Task: estimate the rev-vdW-DF2 result for Hf2TiSe4Te2 [P3m1] (+0.8% biaxial strain in the (0001) plane).
Answer: cell volume per atom 26.5 Å3/atom

Task: estimate the r2SCAN+D3(BJ) result for Sr₂OI₂ [Cmmm] (at the lattice parameters of Ba₂OI₂).
Answer: theoretical minimum direct energy gap 2.932 eV

Q: What does rev-vdW-DF2 give for B6N5As [R32] (at 4.5 GPa)?
A: The ΔV/V0 is -8.982 %.

Task: estimate the GGA-PBE result for CuMnO₂ [C2/m] (remark: not the ground state; doubtful).
Answer: density of states N(E) averaged over approximately EF ± 0.2 eV 0.074 states/eV per atom and degree of spin polarisation around EF 99.44 %

Task: estimate the GGA-PBE result for Na₆SbBi [P-6m2] (remark: doubtful).
Answer: stiffness matrix element C44 7.56 GPa, νH 0.245, longitudinal sound velocity vl (polycrystalline) 3.155 km s⁻¹, aggregate shear-wave velocity VS 1.834 km s⁻¹ and θD from the mean sound velocity 193.3 K

Q: What does PBE+D3(BJ) give for SnMgO₂ [P2₁/m]?
A: The formation energy per atom is -1.85 eV/atom.

Q: What does SevenNet-0 (machine-learned potential) give for Co₂PAs₂Cl [P2₁] (sheared by +3.6% between the [001] and [010] axes)?
A: The strain energy per atom is 2.878 meV per atom and the τ_shear is 1.689 GPa.

Q: What does GGA-PBE give for hafnium germanate (HfGeO₄) [Cmmm]?
A: The cell volume per atom is 11.2 Å3/atom.
In experiments on HfGeO4 (I41/a), the volume is 10.34 Å³/atom (diffraction).